{"compound": "wurtzite BN", "method": "PBEsol", "lowest zone-centre optic mode frequency (negative when imaginary) [cm-1]": 468.0}
{"compound": "B2 CoAl", "space_group": "Pm-3m", "system": "at 6 GPa", "method": "AM05", "volume [Å³/atom]": 11.0}
{"compound": "sinoite (Si2N2O)", "system": "at 4 GPa", "method": "PET-OMat-S (machine-learned potential)", "volume [Å³/atom]": 11.8, "expt.": "Si2N2O (Cmc21) at ambient pressure: volume = 11.70 Å³/atom (diffraction)"}
{"compound": "TiMoN2", "space_group": "Pmm2", "method": "LDA", "density of states within about 0.2 eV of the Fermi energy [states/eV per atom]": 0.086}
{"compound": "Nb2O5", "space_group": "Pmmn", "method": "r2SCAN+rVV10", "energy per atom referenced to the I4/mmm structure [meV/atom]": -189.3}
{"compound": "MnPS3", "space_group": "C2/m", "method": "RPBE", "remark": "not the ground state; doubtful: it includes the strain energy of another functional's geometry", "E_f [eV per atom]": -0.33}
{"compound": "Sc2GaIn3N6", "space_group": "Cm", "method": "PBE", "average electron effective mass [m₀]": 0.18}
{"compound": "WMoS3Se", "space_group": "P3m1", "method": "rev-vdW-DF2", "volume [Å³/atom]": 18.8}
{"compound": "ScInN2", "space_group": "P2/m", "method": "LDA", "remark": "doubtful: it includes the strain energy of another functional's geometry", "E_f [eV per atom]": -1.12}
{"compound": "Mn2HfTiO6", "space_group": "R3", "method": "PBEsol", "maximum spin magnetic moment on a single atom [μB]": 4.493}
{"compound": "PbSO3", "space_group": "P21/m", "method": "PBEsol", "a [Å]": 4.476, "unit-cell parameter b [Å]": 5.318, "c-axis length [Å]": 6.303, "crystallographic density D_x [g/cm3]": 6.605, "avg. NN distance r_NN [Å]": 1.749, "β (conventional cell) [degrees]": 105.7, "expt.": "a = 4.542, b = 5.333, c = 6.413 Å (single crystal, X-ray diffraction, on the paper's own axes), density = 6.37 g/cm³ (scotlandite)"}
{"compound": "BaSrZr2O6", "space_group": "P4/mmm", "method": "r2SCAN", "compression modulus [GPa]": 165}
{"compound": "Sb", "space_group": "Im-3m", "method": "PBEsol", "crystallographic density D_x [g/cm3]": 7.821, "avg. NN distance r_NN [Å]": 3.226, "a [Å]": 3.725, "average distance from the Sb site to its 12 nearest neighbors [Å]": 3.393, "expt.": "Sb (antimony, A7 (arsenic type), R-3m): density = 6.7 g/cm³"}
{"compound": "Al2NP", "space_group": "P3m1", "method": "PET-OMat-S (machine-learned potential)", "shear modulus (VRH average) [GPa]": 58.31, "modulus of elasticity (Hill average) [GPa]": 149.4, "c11 [GPa]": 183.2, "c12 [GPa]": 62.19, "c13 [GPa]": 76.33, "c33 [GPa]": 239.5}
{"compound": "Ge3Si3N8", "space_group": "R-3m", "method": "PBEsol", "isotropic aggregate V_S [km/s]": 6.160, "Debye temperature from elastic constants [K]": 970.0}
{"compound": "alpha-GaN", "method": "GW (G₀W₀@PBEsol)", "computed min. direct gap [eV]": 3.155, "expt.": "band gap = 3.4 eV (hexagonal)"}